Simulation summary

monoclinic C<sub>5</sub>FeO<sub>5</sub> (C2/c, no. 15), at 2 GPa; r²SCAN+rVV10; conduction-band effective mass 3.44 m0
monoclinic CsTiSe<sub>2</sub> (C2/c, no. 15); r2SCAN; V/N 36.0 Å³ per atom
cubic Hf<sub>3</sub>Pb (Pm-3n, no. 223); PET-OMat-S (machine-learned potential); longitudinal wave speed c<sub>L</sub> in a polycrystal 2.985 km/s; isotropic aggregate V<sub>S</sub> 1.188 km/s; elastic Debye temperature θ<sub>D</sub> 141.9 K
hexagonal Co<sub>3</sub>Pd (P-6m2, no. 187), on the lattice of Co3Ni; PBEsol; mean distance to the closest neighbouring atom 2.370 angstrom; average Pd-site bond length (12 nearest neighbors) 2.497 angstrom
Pb5Se4Te (Immm); MS1; calculated E<sub>gap</sub> 0.45 eV
NiAs-type magnesium telluride, +1.5% biaxial strain in the (0001) plane; M06-SX; V/N 26.5 Å³ per atom [lab value: unstrained MgTe (P63mc): volume = 32.42 Å³/atom (diffraction)]
cubic Mn<sub>3</sub>Ge (Pm-3m, no. 221); PBEsol; magnetization M 1.25 μB per atom [lab value: Mn3Ge (D0_22, I4/mmm): saturation moment per atom = 0.23 μB (298 K, composition Mn3.4Ge)]
monoclinic ScNb<sub>4</sub> (C2/m, no. 12); PBEsol (remark: without LO-TO splitting); highest Γ-point phonon frequency 208 cm^-1
hexagonal PtNi<sub>7</sub> (P-6m2, no. 187); PBEsol+DMFT; max. long-lived d moment (PM state) 0.440 μB; largest instantaneous d-shell moment m<sub>inst</sub> 1.049 μB; quasiparticle mass enhancement 1/Z 2.250
trigonal HfZrTaS<sub>6</sub> (P3m1, no. 156), at 1 GPa; TASK; DOS near E<sub>F</sub> (about ±0.2 eV) 0.256 states/eV per atom
orthorhombic ordered Si<sub>2.5</sub>Ge<sub>0.5</sub>C<sub>2</sub> (Imm2, no. 44), +2% uniaxial strain along [100]; PBEsol; V/N 11.9 Å³ per atom
trigonal TaMoFe<sub>4</sub> (P-3m1, no. 164), -1.2% biaxial strain in the (0001) plane; r2SCAN; DOS near E<sub>F</sub> (about ±0.4 eV) 1.003 states/eV per atom; DOS spin polarization near E<sub>F</sub> -5.13 %; largest local magnetic moment (spin contribution) 2.256 μB
trigonal Hf<sub>2</sub>VS<sub>2</sub>Se<sub>4</sub> (P-3m1, no. 164), +1.6% uniaxial strain along [0001], other dimensions held; HSE06+D3(BJ); magnetization M 0.11 μB per atom
hexagonal Mo<sub>4</sub>AgGeC<sub>2</sub> (P-6m2, no. 187); MACE-MPA-0 (machine-learned potential); polycrystalline shear modulus in the Voigt-Reuss-Hill approximation 65.56 GPa; Young's modulus E in the Hill approximation 174.8 GPa; c<sub>11</sub> 264.4 GPa; c<sub>12</sub> 121.1 GPa; c<sub>13</sub> 143.6 GPa; c<sub>33</sub> 229.9 GPa
Ti2Si2MoC5 (P3m1); WC (remark: doubtful: it includes the strain energy of another functional's geometry); formation energy from the elements 0.07 eV atom⁻¹
beta-TaNO, +2.25% shear strain between [001] and [010]; r²SCAN+rVV10; energy difference ΔE with respect to the unstrained lattice 1.979 meV/atom; stress in shear 2.653 GPa